1. Al$_6$SbAs$_5$ (P3m1): PET-OMat-S (machine-learned potential) lowest optical phonon at the zone centre (negative if imaginary) 39.97 cm⁻¹
2. GeSi$_5$C$_5$Sn (P3m1): PBE lattice constant a 3.251 Å, lattice constant c 16.77 Å, density 4.239 g/cm³, mean distance to the nearest neighbour 1.953 Å, shortest distance from Ge to its first shell of neighbours 2.312 Å, longest distance from Ge to its first shell of neighbours 2.420 Å
3. c-boron nitride: PBE lattice constant a 3.624 Å, density 3.463 g/cm³, mean distance to the nearest neighbour 1.569 Å, shortest distance from N to its first shell of neighbours 1.569 Å, longest distance from N to its first shell of neighbours 1.569 Å; vs experiment: a = 3.615 Å (zincblende, 298 K), density 3480 kg/m³ (cubic (β))
4. tin diselenide (SnSe$_2$), two-dimensional crystal: HSE06 calculated smallest direct gap 1.864 eV
5. cotunnite-type barium bromide: PET-OMat-S+D3(BJ) (machine-learned potential) volume 34.1 Å³ per atom; vs experiment: volume 33.90 Å³/atom (diffraction)
6. NiCuZn$_2$ (Pmmm), +2.4% biaxial strain in the (010) plane: PBE volume 12.6 Å³ per atom
7. cubic zinc selenide, +2.4% biaxial strain in the (001) plane: PET-MAD-S 1.6 (machine-learned potential) energy relative to the unstrained cell 6.506 meV/atom, mean in-plane stress, positive in tension 1.838 GPa
8. Ta3Al5 (Pmmm): PBEsol formation energy -0.22 eV per atom
9. Al$_2$PSb (P3m1), -0.5% uniaxial strain along [11-20]: HSE06@PBE calculated band gap 0.91 eV
10. AuInI$_4$ (R$\bar{3}$m): optB88-vdW volume 36.0 Å³ per atom
11. Ga$_2$AlBN$_4$ (Pm): PBEsol calculated smallest direct gap 2.899 eV
12. LaAlPb (I4$_1$md): PBE density 7.254 g/cm³, mean distance to the nearest neighbour 2.953 Å, lattice constant a 4.581 Å, lattice constant c 16.28 Å, mean distance from the Pb site to its 3 nearest neighbours 2.679 Å
13. Sr$_2$TiNbO$_6$ (P4/mmm), -1% biaxial strain in the (001) plane: PBE strain normal to the (001) plane 0.585 %
14. KMgSb (P4/nmm): PW91 bulk modulus 23 GPa
15. ScYAl$_2$N$_4$ (P2/m): PBEsol bulk modulus 214 GPa
16. Ba$_3$Pb$_2$O$_7$ (I4/mmm): AM05 formation energy -1.89 eV per atom
17. Ti2NiSi6 (I4/mmm): PBEsol volume 15.0 Å³ per atom
18. CoTl$_3$ (P4$_2$/mnm): MS2 magnetic moment 0.32 μB per atom
19. Y₃ScHg₄ (#229): PBE volume 25.0 Å³ per atom
20. copper cobalt sulfide (CuCo$_2$S$_4$) (Fd$\bar{3}$m), at 2.5 GPa: CHGNet 0.3.0 (machine-learned potential) (remark: without LO-TO splitting) highest zone-center phonon 395 cm⁻¹
21. CaOsSe3 (I4/mcm): MACE-MPA-0 (machine-learned potential) lowest optical phonon at the zone centre (negative if imaginary) -59.81 cm⁻¹
22. Sc$_3$BSn (Pm$\bar{3}$m), -2% uniaxial strain along [111]: PBEsol (remark: without LO-TO splitting) highest zone-center phonon 496 cm⁻¹
23. cubic perovskite PbSnO3 (Pm-3m): PBEsol volume 13.9 Å³ per atom; vs experiment: PbSnO3 (Fd-3m): volume 15.39 Å³/atom (diffraction)
24. TlTi5S8 (C2/m), +2.4% biaxial strain in the (001) plane: PET-OMAD-S (machine-learned potential) volume 18.3 Å³ per atom